At the r2SCAN+U level, FeTiO(PO$_4$) [C2/c] shows a calculated smallest direct band-gap energy E$_g$,dir of 1.88 eV.

At the hybrid DFT (HSE06) level, LuSbO$_4$ [I4$_1$/a] shows a calculated smallest direct band-gap energy E$_g$,dir of 4.27 eV.

At the hybrid DFT (HSE06) level, ZnSb2O6 [P-31m] shows a calculated smallest direct band-gap energy E$_g$,dir of 3.62 eV. In experiments on ZnSb2O6 (P42/mnm), the optical gap is 3.38 eV (the weak onset of a forbidden direct transition, at an unstated temperature, from a Tauc plot, on a single crystal).

According to hybrid DFT (HSE06), BaB$_2$O$_3$F$_2$ [C2] has a calculated smallest direct band-gap energy E$_g$,dir of 8.19 eV, a mass density of 4.54 g/cc and an energy relative to competing phases of 49 meV per atom.

According to r2SCAN+rVV10, barium disulfide [C2/c] has a calculated smallest direct band-gap energy E$_g$,dir of 1.96 eV.

At the r2SCAN+U level, FeMo$_2$O$_4$ [Cmcm] shows a calculated smallest direct band-gap energy E$_g$,dir of 2.70 eV.

At the hybrid DFT (HSE06) level, Tl3AsS4 [I-43m] shows a calculated smallest direct band-gap energy E$_g$,dir of 2.10 eV. When Tl3AsS4 (Pnma) is measured, the band gap is 1.8 eV.

At the hybrid DFT (HSE06) level, Ba$_3$Cu$_2$Cd$_2$Sb$_4$ [P$\bar{3}$m1] shows a calculated smallest direct band-gap energy E$_g$,dir of 0.77 eV.

According to hybrid DFT (HSE06), Rb$_2$PtAs$_2$S$_6$ [P$\bar{3}$] has a calculated smallest direct band-gap energy E$_g$,dir of 2.16 eV.

At the hybrid DFT (HSE06) level, In2AlI7 [P1] shows a calculated smallest direct band-gap energy E$_g$,dir of 3.15 eV.

According to hybrid DFT (HSE06), Na$_2$SeI$_6$ [R$\bar{3}$] has a calculated smallest direct band-gap energy E$_g$,dir of 2.40 eV.

At the hybrid DFT (HSE06) level, Ca$_2$AuSb [Fm$\bar{3}$m] shows a calculated smallest direct band-gap energy E$_g$,dir of 0.36 eV.

At the hybrid DFT (HSE06) level, ilmenite sodium niobium oxide shows a calculated smallest direct band-gap energy E$_g$,dir of 5.77 eV, a mass density of 4.23 g/cc and an energy relative to competing phases of -61 meV per atom. Measurements on NaNbO3 (Pbcm) find a smallest direct gap of 4.45 eV (295 K, spectroscopic ellipsometry). Measurements on NaNbO3 (orthorhombic, Pbcm) find a density of 4.55 g/cm³.

According to hybrid DFT (HSE06), zircon-type uranium orthosilicate has a calculated smallest direct band-gap energy E$_g$,dir of 3.15 eV.

At the hybrid DFT (HSE06) level, LiSiB [P63mc] shows a calculated smallest direct band-gap energy E$_g$,dir of 2.03 eV.

At the hybrid DFT (HSE06) level, TlY$_2$CuO$_4$ [R$\bar{3}$m] shows a calculated smallest direct band-gap energy E$_g$,dir of 1.67 eV.